Calculated properties

r2SCAN predicts that SnPbSi4Ge6 [C222] (remark: doubtful: the gap is so narrow that the bands may be crossed or inverted) has a computed Eg (direct) of 0.169 eV.

LDA+U gives rhombohedral manganese metasilicate [R-3, No. 148] (remark: doubtful) a harmonic mean of the directional hole effective masses of 1.803 m0.

PBE predicts that monoclinic Co3Ni3S4Sn4 [Cm, No. 8] (remark: doubtful: it includes the strain energy of another functional's geometry) has an enthalpy of formation of -0.34 eV/atom.

LDA gives hexagonal thallium gallium disulfide [P-6m2, No. 187] an average volume per atom of 23.5 Å³/atom.

vdW-DF-cx predicts that cubic perovskite KNiF3 [Pm-3m] (+3% biaxial strain in the (001) plane, other dimensions held) has a magnetic moment of 0.00 μB/atom.

PBE predicts that orthorhombic O5WZr [Pmm2, No. 25] (under 10 GPa) has a first-shell Zr bond distance (max.) of 2.182 Å and a volumetric change of -10.31 %.

PBEsol gives monoclinic Al5CoCuIrRu2 [Pm, No. 6] an enthalpy of formation of -0.66 eV/atom.

MACE-MPA-0 (machine-learned potential) predicts that rhombohedral Al2LaO6Sc [R32, No. 155] (remark: without LO-TO splitting) has a highest-frequency Γ mode without LO–TO splitting of 737 cm⁻¹.

PBE gives cubic CsF3Hf [Pm-3m, No. 221] an average volume per atom of 18.1 Å³/atom.

PBE gives D022 Pd3Ta [I4/mmm, No. 139] an average volume per atom of 15.5 Å³/atom. In experiments on it, the volume is 15.01 Å³/atom (diffraction).

PBEsol predicts that tetragonal ordered LiTa0.5Nb0.5O3 [P4/m, No. 83] has an enthalpy of formation of -2.62 eV/atom.

PBEsol gives trigonal C6HfSi5 [P3m1, No. 156] a frequency of the lowest Γ-point optical mode (negative values denote imaginary frequencies) of 15.59 cm⁻¹.

r2SCAN gives hexagonal Br2PPb2Rb [P-6m2, No. 187] (biaxial ε∥ = +1%, (0001) plane) (remark: without LO-TO splitting) a highest-frequency Γ mode without LO–TO splitting of 213 cm⁻¹.

LDA predicts that monoclinic B4Fe3Mn [Pm, No. 6] (biaxial ε∥ = +1%, (001) plane) has a DOS near EF (about ±0.2 eV) of 0.653 states/eV per atom, a spin polarisation in the vicinity of the Fermi level of -69.57 % and a maximum local spin moment of 1.550 μ_B.

HSE06 gives rhombohedral ordered Sn0.25Si0.75 [R3m, No. 160] a computed Eg (direct) of 0.873 eV.

PBE predicts that tetragonal CNTi2 [P4/mmm, No. 123] (under 8 GPa) has a DOS near EF (about ±0.2 eV) of 0.299 states/eV per atom and an avg. Fermi velocity vF of 6.216 10⁵ m/s.